First-principles data

According to PBEsol, Pt_Ir in tetragonal IrNi₂ [I4/mmm] (11.1% Pt) has a lattice parameter a of 2.618 angstrom, a c-axis lattice parameter of 10.28 angstrom, an average nearest-neighbor distance at the 12-coordinate dopant site of 2.588 angstrom and a relative change in volume per atom of 0.234 %. According to r²SCAN, Heusler MnCo₂Sn has a lattice parameter a of 5.951 angstrom. As measured, it has a = 5.987 Å (polycrystal, X-ray diffraction). At the r²SCAN level, Zr_La in hexagonal lanthanum yttriate [P6̄m2] (1 in 6) shows a lattice parameter a of 6.080 angstrom, a c-axis lattice parameter of 3.130 angstrom, an average nearest-neighbor distance at the 6-coordinate dopant site of 2.174 angstrom and a relative change in volume per atom of -3.102 %. According to r²SCAN, Hf substituting for La (next to 4 Ag, 6 La and 4 Mg) in Mg2La3Ag [C2/m] (1 in 12) has a lattice parameter a of 5.552 angstrom, a lattice constant b of 16.28 angstrom, a c-axis lattice parameter of 3.879 angstrom, an average nearest-neighbor distance at the 14-coordinate dopant site of 3.414 angstrom and a relative change in volume per atom of -3.039 %.